When In2Al4N3P3 (space group Cm) is calculated with PBEsol, the bulk modulus B0 is 102 GPa. We ran MACE-MPA-0 (machine-learned potential) on ZrPd2Al5 (space group #139) and found that its bulk modulus B0 is 135 GPa. We ran PET-OMat-S (machine-learned potential) on VHg2Ga (space group P4/mmm) and found that its bulk modulus B0 is 58 GPa. We ran r2SCAN on NbMnIrAl (space group #216) and found that its bulk modulus B0 is 242 GPa. We ran HSE06 on cubic perovskite strontium ferrate(IV) (space group #221) and found that its bulk modulus B0 is 168 GPa. In experiments on it, the bulk modulus is 146 GPa. We ran PBEsol on SrScSb (space group #129) and found that its bulk modulus B0 is 43 GPa. We ran PBEsol on Pt6Ni5P (space group Immm) and found that its bulk modulus B0 is 245 GPa. We ran MACE-MPA-0 (machine-learned potential) on Na2GaAlO4 (space group I-4) and found that its bulk modulus B0 is 74 GPa.